PBEsol run on ScSi3 [Cmcm] finished: shear modulus = 70 GPa, Young's modulus = 170 GPa
r2SCAN run on Al3YO6 [C2/c] finished: magnetic moment = 0.00 μB per atom
r2SCAN run on Zr7RhSr8O24 [P-1], (201) facet (remark: perhaps lowered by a distortion) finished: surface energy = 1.31 J/m²
r2SCAN run on In3MgSc5 [P6_3/mcm] finished: volume = 22.8 Å³ per atom
r2SCAN run on Sn2Mn3Cu3Li4O16 [C2/m] (remark: the magnetic order is undecided) finished: largest atomic moment = 2.55 μB, magnetisation = 0.32 T, size of the spin polarisation at Fermi level = 100 %, lead of parallel spins over the best other order = -23 meV per magnetic atom
r2SCAN run on CdHf4N3 [P63/mmc], (10-12) surface finished: surface energy = 1.90 J/m²
r²SCANh run on Zr2SiN [P6_3/mmc], neutral vacant N site, N-rich growth conditions finished: formation energy = 3.84 eV
RPBE run on CaIrZn3 [Pnma], (101) surface, slab: large finished: adsorption energy of Cl by RPBE = -2.48 eV, adsorption energy of OH by RPBE = -1.63 eV, adsorption energy of Cl less that of OH by RPBE = -0.859 eV
evGW0 run on chalcopyrite magnesium silicon arsenide finished: computed band gap = 2.17 eV; vs expt.: band gap 1.83 eV
DD-RSH-CAM with spin-orbit coupling run on BiAlTeO6 [P312] finished: computed band gap = 4.16 eV
r2SCAN run on Ca3N2 [Ia-3] finished: density = 2.66 g/cm³, cohesive energy = 4.12 eV/atom; vs expt.: density 2.67 g/cm³ (cubic, 298 K)
r2SCAN run on LiNbO2 [P63/mmc] finished: electrons' distance to the next band at their edge = 0.00 eV, holes' least distance to the next band, among the states near their edge = 0.18 eV, hole mass in the lightest direction = 0.54 mₑ, hole mass in the heaviest direction = 2.00 mₑ, distance from the holes' edge to the other spin's = 0.00 eV, holes' distance to the next band at their edge = 0.44 eV
TASK run on HgAg2SiSe4 [I-42m] finished: computed excess of the least direct gap over the band gap in TASK = 0.09 eV
PBE0 run on K8Li8Pb7TaF48 [C2] finished: computed band gap = 2.23 eV
r2SCAN run on RuSi2 [Cmce] finished: computed least direct gap = 0.78 eV
r²SCAN+rVV10 run on Tl16Hg7WTe16 [Cm] finished: shear modulus = 6 GPa, Young's modulus = 17 GPa
r²SCAN+rVV10 run on LaY3Sb4 [Cmmm] finished: magnetic moment = 0.00 μB per atom
r²SCANh run on SnZn8Cu16Ge7S32 [P-42m] finished: computed band gap = 1.46 eV
r²SCAN, with faces that a learned potential relaxed and DFT didn't run on InZnZr [Cmmm] finished: formation energy of a 5 nm particle, from slabs that a learned potential relaxed and DFT didn't = -0.115 eV per atom
LDA+U, by the generalised Bloch theorem run on fresnoite-type V3K2O8 finished: gain of a spin spiral over the lowest collinear order, by the generalised Bloch theorem = 0.0 meV per magnetic atom
r²SCAN+rVV10 run on Hf5Si3 [P6_3/mcm] finished: density = 11.15 g/cm³, energy above competing phases = 38 meV/atom, cohesive energy = 6.83 eV/atom, states at Fermi level = 0.36 per eV per atom; vs expt.: density 10.8 g/cm³ (D8_8 hexagonal, calculated from lattice constants)
r2SCAN run on Sr2Cu9Al [Cmmm] finished: formation energy = -0.09 eV per atom
RPBE run on BeGeSb2 [I-42d] (remark: −0.69 eV on another face) finished: adsorption energy of OH by RPBE = -0.44 eV
r2SCAN run on TiAl3-type InPd3, (111) facet finished: surface energy = 1.50 J/m²